{"compound": "C36H30Se6", "space_group": "P-1", "method": "HSE06+D3", "calculated E_gap [eV]": 1.86}
{"compound": "Ir", "method": "DFT (r2SCAN)", "volume [Å³ per atom]": 14.3, "observed": "volume = 14.15 Å³/atom (diffraction)"}
{"compound": "N-Nb2O5", "system": "-2.4% (001) biaxial strain", "method": "hybrid DFT (HSE06)", "calculated E_gap [eV]": 3.37, "observed": "unstrained Nb2O5 (U3O8 type): band gap = 3.3 eV"}
{"compound": "Fe10Mg2As3P", "space_group": "No. 5", "method": "DFT (PBEsol)", "volume [Å³ per atom]": 12.6}
{"compound": "Fe2WCSn", "space_group": "No. 123", "system": "-2% (001) biaxial strain", "method": "DFT (PBEsol)", "volume [Å³ per atom]": 12.3}
{"compound": "Ag2Ce2O2TeS", "space_group": "No. 74", "method": "MACE-MPA-0 (machine-learned potential)", "volume [Å³ per atom]": 20.0}
{"compound": "Gd2Ni2In", "space_group": "P4/mbm", "method": "DFT (r2SCAN)", "volume [Å³ per atom]": 20.2}
{"compound": "Cu2Co2Al3", "space_group": "No. 139", "system": "at 3 gigapascals", "method": "DFT (r2SCAN)", "a [Å]": 2.964, "lattice constant c [Å]": 19.06, "crystallographic density D_x [g/cm³]": 6.465, "mean distance to the closest neighbouring atom [Å]": 2.451, "mean distance between the aluminum site and the 14 closest atoms [Å]": 2.692}
{"compound": "CsHN2MoO9", "space_group": "No. 14", "method": "DFT (r2SCAN)", "volume [Å³ per atom]": 16.1}
{"compound": "Al4Ni2IrRu", "space_group": "No. 25", "system": "+2.25% (001) biaxial strain", "method": "TPSS", "remark": "doubtful: the k-mesh, or the interpolation on it, may be too coarse", "D(E) averaged from about 0.2 eV below to about 0.2 eV above E_F [states/eV per atom]": 0.425}
{"compound": "PtYSiGe", "space_group": "No. 8", "method": "SCAN+rVV10", "D(E) averaged from about 0.4 eV below to about 0.4 eV above E_F [states/eV per atom]": 0.294}
{"compound": "perovskite-type Mn4C", "space_group": "No. 221", "system": "ε_[001] = +3.6%, uniaxial", "method": "DFT (r2SCAN)", "remark": "doubtful", "strain energy [meV per atom]": 1.040, "axial stress under uniaxial loading (tensile positive) [GPa]": 1.144}